DFT results

Calculations on Zr$_{4}$LiAg (space group P4/mmm) with WC yield an average DOS within approximately ±0.4 eV of the Fermi level of 0.883 states/eV per atom. Calculations on CdInGaSe$_{2}$Te$_{2}$ (space group C2) (uniaxial strain ε = +2.4% along [001]) with r²SCAN+SOC yield a V/N of 31.7 Å³/atom. Calculations on YSi$_{2}$NbO$_{8}$ (space group I$\bar{4}$) with r2SCAN yield a ρ of 5.077 g cm⁻³, a ⟨d$_{NN}$⟩ of 1.733 Å, a unit-cell parameter a of 4.734 Å, a c-axis length of 10.68 Å and an average nearest-neighbor distance at the 8-coordinate Y site of 2.311 Å. Calculations on Mo$_{6}$AlGe (space group Pm$\bar{3}$) with MACE-MPA-0 (machine-learned potential) yield a formation energy of -0.20 eV/atom. With HSE06, we obtain for Y$_{8}$Si$_{5}$C (space group I$\bar{4}$) (+2.4% isotropic strain within the (001) plane) an average DOS within approximately ±0.4 eV of the Fermi level of 0.269 states/eV per atom, an energy difference ΔE with respect to the unstrained lattice of 14.40 meV per atom and a mean in-plane stress σ$_{∥}$ (positive = tensile) of 3.889 GPa. With SevenNet-l3i5 (machine-learned potential), we obtain for ordered In$_{0.4}$Ga$_{0.6}$N (space group I$\bar{4}$m2) (remark: without LO-TO splitting) a highest Γ-point phonon frequency of 619 cm^-1. Calculations on InGa$_{3}$Al$_{2}$N$_{6}$ (space group P3m1) with PBEsol yield a transverse sound velocity v$_{t}$ of the polycrystalline aggregate of 4.173 km/s and a Debye temperature (elastic) of 609.2 K. With PET-OMAD-S (machine-learned potential), we obtain for CdO (space group Fm-3m) (-2.25% biaxial strain in the (110) plane) a V/N of 12.7 Å³/atom. Measurements on unstrained CdO (Fm-3m) find a volume of 12.95 Å³/atom (diffraction).